| Compound | Symmetry | Case | Functional | Remark | Result | lab value |
|---|---|---|---|---|---|---|
| Ca3La2Si4B4O20 | P-1, no. 2 | - | HSE06 | - | volume per atom 11.3 A^3/atom | - |
| Ni5B3 | I4/mcm, no. 140 | - | r²SCAN | - | net magnetization 0.00 Bohr magnetons per atom | - |
| Cd2ZnBeTe4 (103) | I-4, no. 82 | - | r²SCAN | - | E_surf 0.45 J m⁻² | - |
| K2Si7As6 | C2/m, no. 12 | - | r2SCAN+rVV10 | - | compression modulus 33 GPa | - |
| Be2(BO3)F | Pbca, no. 61 | - | r²SCAN | - | density 2.45 g cm⁻³; decomposition energy (negative if stable) -53 meV per atom; cohesive energy Ec 6.32 eV per atom | - |
| Ni3Be2 (001) | P4/mmm, no. 123 | - | RPBE | - | ΔE_H (RPBE) -0.45 eV; *OH adsorption energy ΔE from RPBE -0.16 eV; difference in adsorption energy (H minus OH) calculated with the RPBE functional -0.28 eV | - |
| Rb2TeO3 | P21/c | - | r2SCAN+rVV10 | - | effective mass of electrons 2.24 m_e | - |
| AlSiO2(AsO4) | P212121, no. 19 | - | r2SCAN+rVV10 | - | net magnetization 0.00 Bohr magnetons per atom | - |
| YPd2P2 | I4/mmm | - | r²SCAN | - | compression modulus 143 GPa | - |
| K2CuVTe4 | Fddd, no. 70 | - | HSE06 | - | calculated smallest direct band-gap energy Eg,dir 1.10 eV; calculated band gap with SOC 0.82 eV | - |
| Ba6Hf3O10(O2)2 | C2/m | - | r2SCAN+rVV10 | - | density 7.11 g cm⁻³; cohesive energy Ec 6.40 eV per atom | - |
| LaThB4C2 (11-26) | R-3m, no. 166 | - | r²SCAN | - | workfunction 2.91 eV | - |
| CsNbO3 | P4mm | - | HSE06 | - | volume per atom 18.1 A^3/atom | CsNbO3 (P21/c): volume = 18.67 Å³/atom (diffraction) |
| Nb15MnC16 | Im-3m, no. 229 | - | r²SCAN | - | shear modulus 188 GPa; Young's modulus of elasticity 464 GPa | - |
| Mn6Fe12Si18H | Pm | no spin | r²SCAN | - | formation energy -0.19 eV per atom | - |
| GeF2 | P212121, no. 19 | - | r2SCAN+rVV10 | - | density 4.02 g cm⁻³; decomposition energy (negative if stable) 21 meV per atom; cohesive energy Ec 4.15 eV per atom | density = 3.64 g/cm³ (orthorhombic, 298 K), cohesive energy = 4.19 eV per atom (heats of formation) |
| CuAl3O6 | R3, no. 146 | - | r²SCAN | - | net magnetization 0.00 Bohr magnetons per atom | - |
| PaCo2Ga | Fm-3m | (100) surface | r²SCAN | - | workfunction 3.98 eV | - |
| CsMg6(BF4)F12 | C2/m, no. 12 | - | r²SCAN | - | net magnetization 0.00 Bohr magnetons per atom | - |
| Nd3Ni6Si2 | Im-3m | - | r²SCAN | 4f moments left out | net magnetization 0.00 Bohr magnetons per atom | - |
| Ca6Dy4As6S3 | C2/m, no. 12 | - | a fit to the RPA's screening (on r2SCAN's bands) | - | range-separation parameter μ 1.19 Å⁻¹ | - |
| Ba4CuZn3Si19 (12-32) | R3c, no. 161 | - | r²SCAN | - | E_surf 0.92 J m⁻² | - |
| YTe3 | Cmcm, no. 63 | - | r2SCAN+D4 | - | shear modulus 24 GPa; Young's modulus of elasticity 60 GPa | - |
| orthorhombic Sm2TiO5 | - | - | HSE06 | 4f levels left out | calculated smallest direct band-gap energy Eg,dir 5.27 eV | Sm2TiO5 (Pnma): optical gap = 4.7 eV (film, 298 K, oxidised Sm/TiO2 bilayer on quartz, Tauc plot) |
| Rb2K4Mg3Si3Te6Se6 | C2 | - | HSE06 | - | calculated band gap Eg 2.76 eV | - |
| KSc2AsS2 | P-3m1, no. 164 | - | r2SCAN+rVV10 | - | volume per atom 22.0 A^3/atom | - |
| Ag2ZnTiS4 (101) | I-4, no. 82 | - | r²SCAN | may be polar | E_surf 0.42 J m⁻² | - |
| Ti5Ag4 | P3m1, no. 156 | - | r²SCAN | - | net magnetization 0.00 Bohr magnetons per atom | - |
| ZnIn2Ga4SnN8 | P-4, no. 81 | neutral Ga monovacancy, Ga-rich limit | r²SCAN | - | E_form 5.60 eV | - |
| W2Si | I4/mcm, no. 140 | - | r²SCAN | - | net magnetization 0.00 Bohr magnetons per atom | - |
| Ti3CuAu2 | P4/nmm | neutral Cu vacancy, Cu-rich | r²SCAN | - | E_form 1.19 eV | - |
| Ge3Si5 (001) | Pmma, no. 51 | - | r2SCAN+rVV10 | - | E_surf 1.28 J m⁻² | - |